DFT results

[DFT-LDA] Sn₂WMo₂S₁₀ (space group Cm), 2D sheet, 1L nanosheet: theoretical smallest direct gap = 0.521 eV
[r2SCAN+D3(BJ)+SOC] Ta₃TeI₇ (space group P6₃mc): theoretical smallest direct gap = 0.659 eV
[WC] Cd5STe4 (space group Imm2): theoretical smallest direct gap = 0.398 eV
[rVV10] Rb₂CdSnCl₆(101̄0) (space group R3̄), 4.4 Å thick film: theoretical smallest direct gap = 3.617 eV
[HSE06 hybrid DFT] Cs₂SrSn₂S₄(110) (space group C2/m), 7.9 Å thick film: theoretical smallest direct gap = 2.238 eV
[DFT-LDA] Ba₂Bi₂O₂Te₃(010) (space group C2/m), 4.3 Å thick film: theoretical smallest direct gap = 1.764 eV
[HSEsol] Sn₂Ge₂S₃Se₅ (space group Pm), 2D sheet, number of layers: 2: theoretical smallest direct gap = 1.047 eV
[HSE06 hybrid DFT] LiAuS₂(010) (space group C2/m), 12.4 Å thick film: theoretical smallest direct gap = 1.144 eV
[HSE06 hybrid DFT] GeI₂ (space group P6₃mc): theoretical smallest direct gap = 2.619 eV, hole mass (harmonic mean over directions) = 1.306 m_e; vs measured: GeI2 (P-3m1): band gap 2.59 eV (optical measurement)
[DFT-LDA] InAl₂NP₂ (space group Imm2): theoretical smallest direct gap = 0.795 eV
[HSE06 hybrid DFT] alpha-PbO2-type SnO₂(110) (space group Pbcn), 7.3 Å thick film: theoretical smallest direct gap = 3.178 eV; vs measured: SnO2 (Pbcn): band gap 3.74 eV (film, optical transmission)
[HSE06 hybrid DFT] hashemite (BaCrO₄): theoretical smallest direct gap = 4.580 eV; vs measured: band gap 2.63 eV (powder, UV-visible diffuse reflectance)
[DFT (PBEsol)] MgZn2Te3 (space group I-4m2), (100) surface, 4.4 Å film: theoretical smallest direct gap = 2.298 eV
[HSE06 hybrid DFT] AcOBr(101) (space group P4/nmm), 11.1 Å thick film: theoretical smallest direct gap = 4.009 eV
[rVV10] AgCrO3F (space group C2/m), sheet, 1 layer: theoretical smallest direct gap = 1.517 eV
[HSE06 hybrid DFT] Al₂SiSe (space group I4̄2d): theoretical smallest direct gap = 1.968 eV, hole mass (harmonic mean over directions) = 0.544 m_e
[HSE12+SOC] Li₂TlAsS₄ (space group I4̄2m): theoretical smallest direct gap = 2.701 eV, hole mass (harmonic mean over directions) = 0.692 m_e
[DFT (PBEsol)] In2Al2NP3 (space group P3m1), (11-20) surface, 9.6 Å film: theoretical smallest direct gap = 0.844 eV
[HISS+SOC] RbBS₂ (space group R3̄c): theoretical smallest direct gap = 4.386 eV
[N12-SX] PtSiS, (100) thin film, ca. 9 Å thick, outermost sulfur exchanged for tellurium: theoretical smallest direct gap = 0.631 eV
[HSE06+D3] Hf3ZrTiSe10 (space group Cm): theoretical smallest direct gap = 0.961 eV
[HISS+SOC] In₄GaP₄As(100) (space group I4̄m2), 6.2 Å thick film: theoretical smallest direct gap = 1.694 eV
[vdW-DF3-opt1] RbBi₂Br₇(010) (space group P1̄), 9.1 Å thick film: theoretical smallest direct gap = 2.907 eV
[HSE06 hybrid DFT] PdTeO₃ (space group P2₁/m): theoretical smallest direct gap = 2.463 eV, hole mass (harmonic mean over directions) = 1.488 m_e
[DFT (PBEsol)] In₃GaPSb₃(112̄0) (space group R3m), 6.6 Å thick film: theoretical smallest direct gap = 0.511 eV
[r2SCAN+D3(BJ)] Cd₃Hg₂S₄Te(100) (space group Imm2), 8.5 Å thick film: theoretical smallest direct gap = 1.119 eV
[optB88-vdW] MgZn₂O₃(112̄0) (space group P3̄m1), 9.0 Å thick film: theoretical smallest direct gap = 0.866 eV; vs measured: MgZn2O3 (alloy, P63mc): band gap 3.99 eV (film, optical transmission)
[HSEsol] CsK₂CdF₅ (space group Immm): theoretical smallest direct gap = 6.461 eV
[HSE06 hybrid DFT] BaCdBiF (space group P4/nmm): theoretical smallest direct gap = 0.780 eV
[TASK] Sr₂In₂O₅, (100) thin film, thickness ≈ 14 Å, indices referred to the ordered cell: theoretical smallest direct gap = 3.214 eV
[HSE06 hybrid DFT] Cd4S3Te (space group Cm), (010) surface, 4.2 Å film: theoretical smallest direct gap = 3.227 eV
[rSCAN] PdTl₂Cl₆ (space group Fm3̄m): theoretical smallest direct gap = 1.499 eV